Compound, Symmetry, Functional, Remark, Result, lab value
NH₄Cl, P-43m, GGA-PBEsol, -, ΔE_f -0.70 eV/atom, "NH4Cl (cubic, Pm-3m): formation enthalpy -315.4 kJ/mol (293 K)"
Be, P6₃/mmc, OFR2, without LO-TO splitting, ω_max(Γ) 707 cm⁻¹, -
ZnBr₂, I4₁/acd, r2SCAN0, -, ΔE_f -1.16 eV/atom, formation enthalpy -75.93 kcal/mol
AlCl₃, C2/m, LAK, -, theoretical E_g 6.03 eV, -
BaTi5O11, P21/c, RPBE, -, ΔE_f -2.91 eV/atom, -
Mo₂S₃, P2₁/m, AM05, -, lattice parameter a 6.066 Å; lattice parameter b 3.151 Å; lattice parameter c 8.535 Å; beta 102.76 deg, -
TaCl₅, C2/m, vdW-DF3-opt2, -, average volume per atom 25.7 A^3/atom, "volume 26.38 Å³/atom (193 K, diffraction)"
Na₃Li(SO₄)₂·6H₂O, R3c, GGA-PBE, -, ΔE_f -1.38 eV/atom, -
LiSrBO₃, P2₁/c, AM05, -, lattice parameter a 6.593 Å; lattice parameter b 6.642 Å; lattice parameter c 7.809 Å; beta 123.87 deg, "a = 6.476, b = 6.684 Å (diffraction, on the paper's own axes)"
InCl3, C2/m, "PET-OMat (a learned potential that was trained on PBE), at its own relaxed structure and not DFT's", -, average volume per atom 31.3 A^3/atom, -
wolframite InTaO₄, P2/c, r2SCAN+D4, -, theoretical E_g 4.29 eV, -
ferroelectric LiTaO₃, -, HSE, -, average volume per atom 10.5 A^3/atom, volume 10.56 Å³/atom (diffraction)